{"formula": "NaAg₃ZrSe₃S", "sg": "R3m, No. 160", "xc": "r2SCAN+rVV10", "electron effective mass [m_e]": 0.30}
{"formula": "ordered Si₀.₅Ge₀.₅S₂", "sg": "P2₁, No. 4", "xc": "r2SCAN", "electron effective mass [m_e]": 0.97}
{"formula": "LaAuS₂", "sg": "Pmma, No. 51", "xc": "MS1", "remark": "doubtful: the gap is so narrow that the bands may be inverted", "electron effective mass [m_e]": 0.50}
{"formula": "Cs₃RbTl₂Cl₁₀", "sg": "Pmm2, No. 25", "xc": "optB88-vdW", "electron effective mass [m_e]": 0.73}
{"formula": "Cs₂AgCl₇", "sg": "I4/mmm, No. 139", "xc": "PBEsol", "electron effective mass [m_e]": 0.42}
{"formula": "RbBeF₃", "sg": "P2₁2₁2₁, No. 19", "xc": "r2SCAN+D3(BJ)", "electron effective mass [m_e]": 0.56}
{"formula": "Hf3S5Se", "sg": "Cm", "xc": "HSE06+D3", "remark": "doubtful", "electron effective mass [m_e]": 0.57}
{"formula": "Mg₂Cr₂O₇", "sg": "C2/m, No. 12", "xc": "r2SCAN", "remark": "doubtful", "electron effective mass [m_e]": 1.88}
{"formula": "LaAuO", "sg": "P4/nmm, No. 129", "xc": "MS-PBEl", "remark": "doubtful", "electron effective mass [m_e]": 0.24}
{"formula": "Bi2PoSe2", "sg": "R3m", "xc": "HISS", "electron effective mass [m_e]": 0.13}
{"formula": "Ge₃C₅", "sg": "Cm, No. 8", "xc": "GFN1-xTB (tight binding)", "electron effective mass [m_e]": 0.48}
{"formula": "Mg₂HfGeO₆", "sg": "R3, No. 146", "xc": "TM", "remark": "doubtful: the cell isn't fully relaxed", "electron effective mass [m_e]": 0.45}
{"formula": "Ag₂GeS₃", "sg": "Cc, No. 9", "xc": "PBEsol", "remark": "doubtful: the gap is so narrow that the bands may be inverted", "electron effective mass [m_e]": 0.08}
{"formula": "CuInS₂", "sg": "Pnma, No. 62", "xc": "r2SCAN", "electron effective mass [m_e]": 0.11, "experimental value": "CuInS2 (I-42d): electron mass = 0.16 m_e"}
{"formula": "BaSr₂Zn₃O₆", "sg": "C2, No. 5", "xc": "r2SCAN", "electron effective mass [m_e]": 0.38}
{"formula": "Pb₈Mg₂TeS₅Se₄", "sg": "Amm2, No. 38", "xc": "r2SCAN", "electron effective mass [m_e]": 0.32}
{"formula": "AgAuHgO4", "sg": "P-1", "xc": "optB88-vdW", "electron effective mass [m_e]": 1.36}
{"formula": "YLuCl₆", "sg": "Fm-3m, No. 225", "xc": "r2SCAN", "remark": "doubtful", "electron effective mass [m_e]": 0.69}
{"formula": "YAlN₂", "sg": "Pna2₁, No. 33", "xc": "PBEsol", "electron effective mass [m_e]": 0.84}
{"formula": "BeZnGe₂N₄", "sg": "Ama2, No. 40", "xc": "PBEsol", "electron effective mass [m_e]": 0.22}
{"formula": "PdP2S6", "sg": "C2", "case": "sheet, 2 layers", "xc": "r2SCAN", "remark": "doubtful", "electron effective mass [m_e]": 0.73}
{"formula": "MgZnSi₂O₆", "sg": "C2/c, No. 15", "xc": "r2SCAN-L", "electron effective mass [m_e]": 0.49}
{"formula": "InAlS2Se", "sg": "Cmc21", "xc": "HSE06+D3", "electron effective mass [m_e]": 0.29}
{"formula": "Sr₇PbO₈", "sg": "Fm-3m, No. 225", "xc": "rev-vdW-DF2", "electron effective mass [m_e]": 0.61}